{"formula": "MnSnF₆", "sg": "P1̄", "case": "in the unit cell of CuSnF₆", "xc": "MACE-MPA-0 (machine-learned potential)", "remark": "doubtful; without LO-TO splitting", "highest-frequency Γ mode without LO–TO splitting [cm⁻¹]": 591}
{"formula": "ordered SnS₀.₄Te₀.₆", "sg": "Cm", "case": "-2% isotropic strain within the (001) plane", "xc": "SevenNet-0 (machine-learned potential)", "remark": "doubtful: it relaxed to a cell whose proportions differ from the given one's by over 8%", "strain-induced change in total energy [meV/atom]": -1.105, "average of the two in-plane principal stresses (tension taken as positive) [GPa]": -0.916}
{"formula": "Pt₇Te", "sg": "Fm3̄m", "xc": "GGA-PBEsol", "Poisson's ratio (Hill)": 0.439, "vL (polycrystal) [km s⁻¹]": 3.829, "polycrystalline transverse sound velocity [km s⁻¹]": 1.265, "Debye temperature from elastic constants [K]": 170.7}
{"formula": "B3AlP3As", "sg": "Amm2", "case": "at 1.5 GPa", "xc": "LDA", "atomic volume [Å³ per atom]": 13.7}
{"formula": "ordered IrIn₀.₅Ga₀.₅", "sg": "P4/mmm", "xc": "LDA", "near-Fermi-level density of states (DOS, window half-width ≈ 0.2 eV) [states/eV per atom]": 0.342, "Fermi-surface average of vF [10⁵ m/s]": 7.066}
{"formula": "calcio-olivine (calcium orthosilicate)", "xc": "r²SCAN", "atomic volume [Å³ per atom]": 13.7, "experiment": "volume 14.02 Å³/atom (diffraction)"}
{"formula": "Mg₄GeSe₅", "sg": "I4/m", "case": "+0.5% isotropic strain within the (001) plane", "xc": "MACE-MPA-0 (machine-learned potential)", "atomic volume [Å³ per atom]": 21.6}
{"formula": "BaO", "sg": "P63mc", "xc": "DD-RSH-CAM", "calculated min. direct gap [eV]": 5.220, "experiment": "BaO (NaCl type, Fm-3m): smallest direct gap 3.98 eV (single crystal, 2 K, direct gap at X point)"}
{"formula": "AuSn2", "sg": "R-3m", "case": "+2.25% shear strain between [11-20] and [0001]", "xc": "GGA-PBEsol", "near-Fermi-level density of states (DOS, window half-width ≈ 0.2 eV) [states/eV per atom]": 0.500, "Fermi-surface average of vF [10⁵ m/s]": 9.487, "strain-induced change in total energy [meV/atom]": 0.518, "σ_shear [GPa]": 0.252}
{"formula": "MgCN₂ (magnesium carbodiimide)", "sg": "P6₃/mmc", "case": "-2.4% [11̄00] uniaxial strain", "xc": "B3LYP", "calculated min. direct gap [eV]": 5.691}
{"formula": "ordered ZrAgAl₀.₇₅Ga₀.₂₅", "sg": "Imm2", "xc": "r²SCAN", "remark": "doubtful: the cell and its end members may not have kept one structure", "excess enthalpy over a mechanical mixture of P6̄m2 ZrAgAl and P6̄m2 ZrAgGa [meV/atom]": -0.247}
{"formula": "Ru2GeZn", "sg": "P4/mmm", "xc": "r2SCAN+rVV10", "near-Fermi-level density of states (DOS, window half-width ≈ 0.2 eV) [states/eV per atom]": 0.957, "Fermi-surface average of vF [10⁵ m/s]": 3.838}